{"compound": "Si3Sn", "space_group": "R3m, rhombohedral", "system": "ε_biax = +1.6% in the (0001) plane", "method": "PBEsol", "volume [Å^3/atom]": 23.9}
{"compound": "Fe5Ga2Ni", "space_group": "I4/mmm, tetragonal", "system": "ε_biax = -1% in the (100) plane", "method": "PBEsol", "volume [Å^3/atom]": 11.4}
{"compound": "BaGa2Ge2", "space_group": "I4/mmm, tetragonal", "method": "HISS+SOC", "N(E) within ~0.2 eV of EF [states/eV per atom]": 0.243}
{"compound": "BiInO3", "space_group": "Pna21, orthorhombic", "system": "ε_biax = +2.4% in the (001) plane", "method": "SevenNet-l3i5 (machine-learned potential)", "E(ε) − E(0) [meV per atom]": 9.058, "direction-averaged in-plane stress σip (positive for tension) [GPa]": 4.136}
{"compound": "AgAs2Ga3Se2", "space_group": "P-4m2, tetragonal", "method": "PET-MAD-S 1.6 (machine-learned potential)", "volume [Å^3/atom]": 23.9}
{"compound": "Hf2NiS4", "space_group": "Cm, monoclinic", "method": "HSE06", "calculated band gap [eV]": 0.93}
{"compound": "AgAuCa6In4", "space_group": "I4/mmm, tetragonal", "method": "LDA", "remark": "doubtful: it includes the strain energy of another functional's geometry", "heat of formation [eV per atom]": -0.57}
{"compound": "Li2O", "space_group": "Pnma, orthorhombic", "system": "+2.4% biaxial strain in (001), no Poisson relaxation", "experiment": "unstrained Li2O (antifluorite, Fm-3m): highest zone-centre phonon 520 cm⁻¹ (powder, Raman spectroscopy)", "method": "PBEsol", "remark": "without LO-TO splitting", "highest phonon wavenumber at q = 0 (without LO–TO splitting) [1/cm]": 646}